{"compound": "MgO (magnesium oxide)", "method": "DFT (r2SCAN)", "lattice contribution to the thermal conductivity at room temperature, maximized over direction (Boltzmann equation, r2SCAN functional) [W/mK]": 58.15}
{"compound": "CdAlSbSe", "space_group": "R3m", "method": "DFT (r2SCAN)", "net spin moment [μB/atom]": 0.0}
{"compound": "monoclinic Zr₆C₅", "space_group": "C2/m, #12", "method": "r2SCAN, from the optical spectrum", "Drude plasma energy ħω_p [eV]": 3.53}
{"compound": "hexagonal Bi₂CoTm₆", "space_group": "P6̄2m, #189", "method": "DFT (r2SCAN)", "remark": "4f moments left out", "largest site-resolved magnetic moment [μB]": 1.20, "μ_0M [T]": 0.15, "absolute spin polarisation at the Fermi level [%]": 44, "energetic preference for ferromagnetism over the lowest-lying alternative ordering [meV per magnetic atom]": 71}
{"compound": "hexagonal Sn₆Co₃V₃Er", "space_group": "P6mm, #183", "method": "DFT (r2SCAN)", "density [g/cm3]": 8.80, "formation energy with respect to competing phases [meV/atom]": 64, "total density of states (TDOS) at E_F [per eV per atom]": 0.41}
{"compound": "monoclinic Zr₈O₃N₂", "space_group": "C2/m, #12", "method": "DFT (r2SCAN)", "Drude plasma frequency calculated with r2SCAN [eV]": 1.74, "line resistivity at 8 nm linewidth and 300 K (square cross-section, r2SCAN) [μΩ-cm]": 117.0, "phonon-limited electrical resistivity at 77 K from the Ziman formula [μΩ-cm]": 13.20, "Drude relaxation time at room temperature (r2SCAN) [fs]": 14.0, "r2SCAN relative temperature coefficient of the electron-phonon resistivity, d(ln ρ)/dT, at room temperature [% per K]": 0.395, "resistivity anisotropy ρ_max/ρ_min (r2SCAN)": 1.85}
{"compound": "Sc2PtSn", "space_group": "P21/m", "method": "DFT (r2SCAN)", "net spin moment [μB/atom]": 0.0}
{"compound": "orthorhombic-I hafnia", "method": "HSE06+D3", "computed min. direct gap [eV]": 6.19, "density [g/cm3]": 10.74, "formation energy with respect to competing phases [meV/atom]": 7, "experiment": "HfO2 (monoclinic, P21/c): smallest direct gap = 5.61 eV (powder, 300 K, diffuse reflectance); HfO2 (tetragonal, P42/nmc): density = 10.01 g/cm³ (theoretical density)"}
{"compound": "Au (gold)", "method": "DFT (r2SCAN)", "density [g/cm3]": 18.65, "formation energy with respect to competing phases [meV/atom]": 2, "cohesive energy E_c [eV atom⁻¹]": 3.42, "total density of states (TDOS) at E_F [per eV per atom]": 0.27, "experiment": "density = 19.3 g/cm³ (native gold), cohesive energy = 368.2 kJ/mol (enthalpy of atomisation)"}
{"compound": "BaAs2", "space_group": "Pc", "system": "(010) surface", "method": "r2SCAN+rVV10", "remark": "may be polar", "surface energy [J m-2]": 0.7}
{"compound": "Ba2Mg6Pb3", "space_group": "P-62m", "method": "Meep, on r2SCAN", "wire-grid polarizer extinction ratio at 365 nm [dB]": 27.0, "optical transmission through the wire-grid polarizer (WGP) at 365 nm [%]": 69}
{"compound": "trigonal Mg₂LaP₂", "space_group": "P3̄m1, #164", "method": "r2SCAN, quasi-harmonic to first order", "r²SCAN orientation-averaged coefficient of linear thermal expansion at room temperature [ppm/K]": 11.2, "average linear thermal expansion coefficient from 300 to 1000 K calculated with r2SCAN [ppm/K]": 12.2, "average Grüneisen parameter at room temperature (r2SCAN)": 1.43, "thermal pressure coefficient αK_T at room temperature calculated with r²SCAN [MPa/K]": 2.41}
{"compound": "MgCdZn2S4", "space_group": "I-42m", "method": "r2SCAN+rVV10", "V/N [Å³/atom]": 21}
{"compound": "Mn7F16", "space_group": "R-3", "method": "r2SCAN+U", "density [g/cm3]": 3.64, "formation energy with respect to competing phases [meV/atom]": 30}
{"compound": "cubic InTiFe₂", "space_group": "Fm3̄m, #225", "method": "revTPSS", "computed bandgap energy [eV]": 0.0}
{"compound": "Ca6PbO8", "space_group": "Fm-3m", "method": "hybrid DFT (HSE06)", "computed bandgap energy [eV]": 3.5}